DFT results

Crystal, Space group, Case, expt., Theory, Result
ilmenite-type ZnTiO₃, "R-3, #148", -, "a = 5.078, c = 13.924 Å (single crystal, single-crystal X-ray diffraction), density 5.16 g/cm³", r2SCAN meta-GGA, cell parameter a 5.081 angstrom; lattice parameter c 13.89 angstrom; mass per unit volume 5.172 g/cc; average distance from each atom to its closest neighbor 1.908 angstrom
rutile TiO2, P42/mnm, +1.5% biaxial strain in the (001) plane, "unstrained TiO2 (rutile, P42/mnm): a = 4.584, c = 2.953 Å, density 4260 kg/m³ (298 K)", DFT (PBEsol), cell parameter a 4.667 angstrom; lattice parameter c 2.920 angstrom; mass per unit volume 4.170 g/cc; average distance from each atom to its closest neighbor 1.946 angstrom; shortest bond length from O to its first coordination sphere 1.946 angstrom; maximum distance from O to its first-shell neighbors 2.014 angstrom
Mo₂Se₃Te, "Imm2, #44", -0.75% biaxial strain in the (010) plane, -, PBE+D3(BJ), cell parameter a 3.308 angstrom; b lattice parameter 26.17 angstrom; lattice parameter c 5.719 angstrom; mass per unit volume 7.465 g/cc; average distance from each atom to its closest neighbor 2.555 angstrom; shortest bond length from Se to its first coordination sphere 2.519 angstrom
VSnTe₄, "P3m1, #156", spins alternating (0001) planes, -, PBE+D3(BJ), cell parameter a 3.942 angstrom; lattice parameter c 12.34 angstrom; mass per unit volume 6.799 g/cc; average distance from each atom to its closest neighbor 2.832 angstrom
Ni₄MgGa, "P-6m2, #187", at 10 GPa, -, DFT (PBEsol), cell parameter a 3.995 angstrom; lattice parameter c 4.825 angstrom; mass per unit volume 8.188 g/cc; average distance from each atom to its closest neighbor 2.331 angstrom; mean Ga-site bond distance (CN = 11) 2.483 angstrom
HfTiNbN3, I4mm, +1.5% biaxial strain in the (110) plane, -, DFT (PBEsol), cell parameter a 3.107 angstrom; lattice parameter c 13.37 angstrom; mass per unit volume 9.298 g/cc; average distance from each atom to its closest neighbor 2.140 angstrom; shortest bond length from Ti to its first coordination sphere 2.125 angstrom; maximum distance from Ti to its first-shell neighbors 2.340 angstrom
Sr₂PbZr₃O₉, "P4/mmm, #123", at 4 GPa, -, DFT (PBE), cell parameter a 4.144 angstrom; lattice parameter c 12.44 angstrom; mass per unit volume 6.221 g/cc; average distance from each atom to its closest neighbor 2.238 angstrom; mean Zr-site bond distance (CN = 6) 2.072 angstrom
AlGa₂P₃, "I-4m2, #119", +2% biaxial strain in the (001) plane, -, DFT (PBEsol), cell parameter a 3.931 angstrom; lattice parameter c 16.02 angstrom; mass per unit volume 3.479 g/cc; average distance from each atom to its closest neighbor 2.376 angstrom; shortest bond length from Al to its first coordination sphere 2.377 angstrom; maximum distance from Al to its first-shell neighbors 2.377 angstrom
TmFe₆Sb₆, "Cmcm, #63", -, -, DFT (PBE), cell parameter a 8.897 angstrom; b lattice parameter 19.00 angstrom; lattice parameter c 5.481 angstrom
C15 ScAl2, Fd-3m, +0.75% uniaxial strain along [111], "unstrained ScAl2 (Fd-3m): a = 7.58 Å (powder XRD), density 3.017 g/cm³ (X-ray density)", DFT (PBEsol), cell parameter a 7.538 angstrom; mass per unit volume 3.068 g/cc; average distance from each atom to its closest neighbor 2.813 angstrom; shortest bond length from Sc to its first coordination sphere 3.117 angstrom; maximum distance from Sc to its first-shell neighbors 3.279 angstrom; average lateral strain -0.153 %
SnSi₄, "Cm, #8", -, -, DFT (PBEsol), cell parameter a 6.908 angstrom; b lattice parameter 3.999 angstrom; lattice parameter c 16.54 angstrom; mass per unit volume 3.391 g/cc; average distance from each atom to its closest neighbor 2.393 angstrom; conventional unit-cell parameter β 97.92 °
TaNb₂W₄Al, "P4/mmm, #123", -, -, r2SCAN meta-GGA, cell parameter a 4.573 angstrom; lattice parameter c 6.353 angstrom; mass per unit volume 14.12 g/cc; average distance from each atom to its closest neighbor 2.775 angstrom
ZrTiNbN₃, "I4mm, #107", -0.5% biaxial strain in the (001) plane, -, DFT (PBE), cell parameter a 3.121 angstrom; lattice parameter c 13.37 angstrom; mass per unit volume 6.989 g/cc; average distance from each atom to its closest neighbor 2.150 angstrom; shortest bond length from Nb to its first coordination sphere 2.139 angstrom; maximum distance from Nb to its first-shell neighbors 2.363 angstrom
Ta₅SbAs₃, "Cm, #8", +1% biaxial strain in the (001) plane, -, DFT (PBEsol), cell parameter a 14.11 angstrom; b lattice parameter 3.439 angstrom; lattice parameter c 9.715 angstrom; mass per unit volume 12.29 g/cc; average distance from each atom to its closest neighbor 2.666 angstrom; shortest bond length from As to its first coordination sphere 2.617 angstrom
ScGe₂SbTe₅, "P3m1, #156", -, -, rev-vdW-DF2, cell parameter a 4.215 angstrom; lattice parameter c 17.05 angstrom; mass per unit volume 6.013 g/cc; average distance from each atom to its closest neighbor 2.932 angstrom; shortest bond length from Sb to its first coordination sphere 2.976 angstrom; maximum distance from Sb to its first-shell neighbors 3.259 angstrom
trigonal Te, P3121, -, "a = 4.457, c = 5.929 Å (hexagonal (A8), 293 K), density 6.24 g/cm³ (hexagonal-rhombohedral, metallic)", DFT-LDA, cell parameter a 4.280 angstrom; lattice parameter c 5.943 angstrom; mass per unit volume 6.743 g/cc; average distance from each atom to its closest neighbor 2.911 angstrom
cubic ZrO₂, "Fm-3m, #225", -, "a = 5.07 Å (fluorite), density 5.89 g/cm³ (cubic, single crystal)", DFT (PBEsol), cell parameter a 5.064 angstrom; mass per unit volume 6.302 g/cc; average distance from each atom to its closest neighbor 2.193 angstrom; d_min(Zr–any atom) 2.193 angstrom
SiO₂, "Pna2₁, #33", -, SiO2 (hexagonal): density 2650 kg/m³ (298 K), DFT (PBEsol), cell parameter a 5.103 angstrom; lattice parameter c 5.059 angstrom; mass per unit volume 2.187 g/cc; average distance from each atom to its closest neighbor 1.620 angstrom; shortest bond length from O to its first coordination sphere 1.619 angstrom; maximum distance from O to its first-shell neighbors 1.621 angstrom
SnGeO₄, "Cmmm, #65", +0.8% uniaxial strain along [100], -, DFT (PBE), cell parameter a 6.579 angstrom; b lattice parameter 6.652 angstrom; lattice parameter c 3.075 angstrom; mass per unit volume 6.300 g/cc; average distance from each atom to its closest neighbor 1.958 angstrom; shortest bond length from Sn to its first coordination sphere 2.056 angstrom
h-BN, -, +3.6% uniaxial strain along [1-100], "unstrained BN (hexagonal (h-BN), P63/mmc): a = 2.504, c = 6.666 Å; unstrained BN (layered, graphite-like, P63/mmc): density 2.25 g/cm³", rev-vdW-DF2, cell parameter a 2.574 angstrom; lattice parameter c 6.559 angstrom; mass per unit volume 2.239 g/cc; average distance from each atom to its closest neighbor 1.460 angstrom; shortest bond length from B to its first coordination sphere 1.460 angstrom; maximum distance from B to its first-shell neighbors 1.491 angstrom
Ge4SSe2Te, Pm, +0.75% biaxial strain in the (001) plane, -, rVV10, cell parameter a 4.606 angstrom; b lattice parameter 4.006 angstrom; lattice parameter c 11.30 angstrom; mass per unit volume 4.844 g/cc; average distance from each atom to its closest neighbor 2.586 angstrom; shortest bond length from Te to its first coordination sphere 2.781 angstrom
InN, -, at 3 GPa, "InN (hexagonal, P63mc) at ambient pressure: a = 3.548 Å; InN (wurtzite, P63mc) at ambient pressure: density 6810 kg/m³ (300 K)", DFT (PBE), cell parameter a 3.554 angstrom; lattice parameter c 5.741 angstrom; mass per unit volume 6.815 g/cc; average distance from each atom to its closest neighbor 2.166 angstrom; d_min(In–any atom) 2.166 angstrom
ZrTi₂Si₂Ge, "Cmmm, #65", at 10 GPa, -, DFT (PBE), cell parameter a 3.695 angstrom; b lattice parameter 4.347 angstrom; lattice parameter c 11.30 angstrom; mass per unit volume 5.777 g/cc; average distance from each atom to its closest neighbor 2.595 angstrom; shortest bond length from Zr to its first coordination sphere 2.727 angstrom
CaMgFeH₆, "F-43m, #216", -, -, DFT (PBEsol), cell parameter a 6.642 angstrom; mass per unit volume 2.863 g/cc; average distance from each atom to its closest neighbor 1.746 angstrom